Computed values

When monoclinic TlCa2AsTe4 in Cm, #8 is calculated with DFT (r2SCAN) (remark: without LO-TO splitting), the highest zone-center phonon is 197 cm⁻¹.
When orthorhombic AgBiSbAs5P8 in Pnma, #62 (temperature: 300) is calculated with DFT (r2SCAN), the share of the heat-carrying phonons' scattering that is by four-phonon collisions at 300 K by the Boltzmann equation in r2SCAN is 18 % and the free path beyond which half of the heat is carried at 300 K by the Boltzmann equation in r2SCAN is 3.7 nm.
We ran DFT (r2SCAN) on rhombohedral BaO in R3m, #160 and found that its electronic permittivity is 3.95, its lowest optical vibration at Γ is 12 cm⁻¹, its highest vibration at Γ, with the longitudinal shift is 412 cm⁻¹ and its mean frequency of the polar vibrations is 26 cm⁻¹. Experimentally, BaO (rock-salt, Fm-3m) has an electronic permittivity of 3.8.
When trigonal RbSn2I2F in P-3m1, #164 is calculated with r2SCAN+rVV10, the density is 4.49 g/cm³, the energy above competing phases is 312 meV/atom, the cohesive energy is 2.95 eV/atom and the states at Fermi level is 0.18 per eV per atom.
We ran DFT (r2SCAN) on MgGa8 in I4/mmm and found that its magnetic moment is 0.00 μB per atom.
We ran hybrid DFT (HSE06) on monoclinic Cs2Li2HfTe4 in C2/m, #12 and found that its theoretical band gap is 1.15 eV.
When LiGaS2 in I-42d is calculated with DFT (r2SCAN), the electronic permittivity by r2SCAN is 4.59.
We ran hybrid DFT (HSE06) on cubic Ba2ScSbO6 in Fm-3m, #225 and found that its theoretical least direct gap is 5.48 eV. When it is measured, the band gap is 4.2 eV (powder, diffuse reflectance).
When BaSrNI in R-3m is calculated with an independent-particle absorption spectrum (r2SCAN+rVV10, shifted to HSE06's gap), the electronic permittivity by independent particles is 5.12, the long-wave birefringence by independent particles is 0.045, the long-wave refractive index by independent particles is 2.26, the spread of the onset of absorption between polarisations is 0.25 eV and the theoretical height of the onset of absorption above the band gap is 0.57 eV.
When triclinic (HF)3(NF3) in P1, #1 is calculated with hybrid DFT (HSE06), the theoretical band gap is 9.25 eV.
When cubic Tl2GeF6 in Fm-3m, #225 is calculated with r2SCAN+rVV10, the mass of the electrons' large polaron is 2.498 mₑ, the Fröhlich coupling α of the electrons is 5.30, the binding of the electrons' large polaron is 146.9 meV, the Fröhlich coupling α of the holes is 10.70, the mean energy of the longitudinal polar phonons is 26 meV and the static permittivity behind the polarons is 11.5.
When Sr2RhH5 in I4mm is calculated with hybrid DFT (HSE06), the theoretical band gap is 1.11 eV.
When cubic LuScRh2 in Fm-3m, #225 is calculated with DFT (r2SCAN), the volume is 17.6 Å³ per atom.
When hexagonal Ba5Zn3Al2Bi in P-6m2, #187 is calculated with DFT (PBEsol), the magnetic moment is 0.00 μB per atom.
We ran DFT (r2SCAN) on cubic NaTcO3 in Pm-3m, #221 and found that its magnetic moment is 0.00 μB per atom.
When tetragonal LuScS2 in I41/amd, #141 is calculated with anisotropic Eliashberg theory in PBEsol, the superconducting temperature by anisotropic Eliashberg theory is 6.9 K.
When Ac3GeBr3 in Pm-3m is calculated with r2SCAN+rVV10, the magnetic moment is 0.00 μB per atom.
We ran DFT (r2SCAN) on tetragonal RbNa2BN2 in I4/mmm, #139 and found that its volume is 15.7 Å³ per atom.
When Li4CaSn4Te7 in P-3m1 is calculated with hybrid DFT (HSE06), the theoretical band gap is 1.03 eV.
We ran r2SCAN+rVV10 on rhombohedral AuSiP in R3m, #160 and found that its theoretical band gap is 1.05 eV.
We ran DFT (r2SCAN) on Li2NpS3 in Cmmm and found that its volume is 21.6 Å³ per atom.
When monoclinic RbPS2Cl2 in C2/c, #15 is calculated with r2SCAN+rVV10, the volume is 28.3 Å³ per atom.
When monoclinic IrIBr2 in C2/m, #12 is calculated with hybrid DFT (HSE06), the theoretical band gap is 2.30 eV.
When tetragonal Y2O2Te in I4/mmm, #139 (temperature: 300) is calculated with Boltzmann equation in PET-MAD, on a structure that the potential relaxed and DFT didn't, the mean lattice thermal conductivity at 300 K by the Boltzmann equation in a learned potential is 10.73 W/(m K), the lattice thermal conductivity in its best direction at 300 K by the Boltzmann equation in a learned potential is 13.58 W/(m K), the lattice thermal conductivity in its worst direction at 300 K by the Boltzmann equation in a learned potential is 5.04 W/(m K), the ratio of the best direction's lattice thermal conductivity to the worst's at 300 K by the Boltzmann equation in a learned potential is 2.70, the mean lattice thermal conductivity with one isotope of each element at 300 K by the Boltzmann equation in a learned potential is 10.93 W/(m K) and the mean width of the phonons, as a share of their frequency, at 300 K by the Boltzmann equation in a learned potential is 1.3 %.
We ran hybrid DFT (HSE06) on LaGeBO5 stillwellite in P31, #144 and found that its theoretical least direct gap is 6.10 eV.
We ran r2SCAN+rVV10 on hexagonal NaBeBO3 in P63/m, #176 and found that its static dielectric constant is 5.0.
When orthorhombic BiSBr in Pnma, #62 is calculated with a fit to the RPA's screening (on r2SCAN's bands), the inverse range of the screening is 1.24 Å⁻¹.
We ran DFT (PBE) on hexagonal Y7Sc3Ge6 in P-62m, #189 and found that its magnetic moment is 0.00 μB per atom.
We ran DFT (r2SCAN) on cubic K3HTe in Pm-3m, #221 and found that its density-of-states mass of the electrons is 1.03 mₑ, its electron mass in the lightest direction is 0.49 mₑ, its electron mass in the heaviest direction is 0.49 mₑ, its electrons' distance to the next band at their edge is 0.00 eV, its density-of-states mass of the holes is 5.04 mₑ and its hole mass in the lightest direction is 1.51 mₑ.
When rhombohedral CaInCl3 in R-3, #148 is calculated with r2SCAN+rVV10, the formation energy is -2.04 eV per atom.
When trigonal HfTeSe in P3m1, #156 is calculated with r2SCAN+D4, the formation energy is -1.26 eV per atom.
When CaIn2Sn in P4/mmm (wavelength: 532, thickness: 10) is calculated with PBEsol, from the optical spectrum, the plasma energy of the free electrons is 7.62 eV.